DFT results

When La4Zn3Sb8 (space group No. 121) is calculated with r2SCAN+rVV10, the mean energy for a set of vacant lattice sites is 0.76 eV.
We ran r2SCAN on Ca4Ta2O9 (space group P-3c1) and found that its ΔH_f is -3.33 eV atom⁻¹.
We ran HSE06 on BaCd2Te3 (space group No. 31) (carriers: holes) and found that its hole mass m_h along the lowest-mass direction with the HSE06 hybrid functional is 0.37 m_e, its HSE06 hole effective mass along the heaviest direction is 1.21 m_e, its assured hole density-of-states effective mass (HSE06) is 0.58 m_e, its valence band complexity factor N_v*K* from HSE06 is 0.9, its assured N_v*K* for holes (HSE06) is 0.9 and its HSE06 minimum direct VB1–VB2 splitting near the VBM is 0.09 eV.
When InGaO2 (space group No. 166) is calculated with r2SCAN, the ρ_calc is 7.12 g/cc, the energy relative to competing phases is 49 meV per atom, the atomisation energy per atom is 4.37 eV atom⁻¹ and the Fermi-level density of states is 0.02 per eV per atom.
We ran r2SCAN+U+rVV10 on TiV(PO4)3 (space group No. 148) and found that its B_0 is 62 GPa.
We ran r2SCAN+D4 on GeSeS (space group P21/c) and found that its mean atomic volume is 26.1 Å³/atom.
When CoRuAu4Al3 (space group No. 63) is calculated with r2SCAN, the ρ_calc is 12.85 g/cc, the energy relative to competing phases is 19 meV per atom, the atomisation energy per atom is 4.32 eV atom⁻¹ and the Fermi-level density of states is 0.28 per eV per atom.
When interstitial H in MgSb2O6 (space group P42/mnm) is calculated with the study of a defect in DD-RSH-CAM (with r2SCAN+rVV10's lattice and size correction), the ΔE_form(H_i, q = +1, E_F = E_VBM) from DD-RSH-CAM with a H2(g) reservoir is -3.11 eV.
When Bi2Mn(TeO6)(SeO4)2 (space group P-31c) is calculated with r2SCAN+rVV10, the ρ_calc is 5.88 g/cc, the energy relative to competing phases is 40 meV per atom and the atomisation energy per atom is 3.97 eV atom⁻¹.
When Mn2Co3As (space group No. 164) is calculated with r2SCAN, the magnetization M is 1.67 μB per atom.
When Nb3Hg (space group P4/nmm) is calculated with r2SCAN, the rigidity modulus is 28 GPa and the Young's modulus E is 80 GPa.
When SrBiO3 (space group No. 12) is calculated with r2SCAN, the mean atomic volume is 15.6 Å³/atom. In experiments on SrBiO3 (P21/c), the volume is 15.38 Å³/atom (diffraction).
We ran r2SCAN on Sn3GeO8 (space group No. 65) and found that its rigidity modulus is 107 GPa and its Young's modulus E is 277 GPa.
We ran r2SCAN+rVV10 on LaY2O4 (space group No. 166) and found that its ΔH_f is -3.60 eV atom⁻¹.
We ran r2SCAN+rVV10 on MgGa2GeP4 (space group No. 82) and found that its B_0 is 81 GPa.
When Co4GeC13O13 (space group No. 2) is calculated with r2SCAN+rVV10, the mean atomic volume is 15.0 Å³/atom. Measurements on it find a volume of 16.55 Å³/atom (diffraction).
We ran HSE06+D3 on BiTi6S13Cl (space group No. 146) and found that its mean atomic volume is 21.2 Å³/atom.
We ran r2SCAN on LiCaYMg3N4 (space group No. 7) and found that its energy relative to competing phases is 32 meV per atom.
We ran r2SCAN+U+rVV10 on Na2Li3Fe5O10 (space group R-3m) and found that its B_0 is 133 GPa.
We ran r2SCAN on Na3Ge5TaO14 (space group P321) and found that its rigidity modulus is 38 GPa and its Young's modulus E is 95 GPa.
When MgTiTa2N4 (space group P-3m1) is calculated with r2SCAN, the calculated E_gap is 0.00 eV.
We ran r2SCAN+rVV10 on Sr6Ga2As2Se5 (space group No. 166) and found that its magnetization M is 0.00 μB per atom.
When Zr36OsAu17C18 (space group No. 187) is calculated with r2SCAN (remark: with spin-orbit coupling), the energy relative to competing phases is 101 meV per atom.
When HfTa2O7 (space group No. 52) is calculated with r2SCAN, the B_0 is 155 GPa.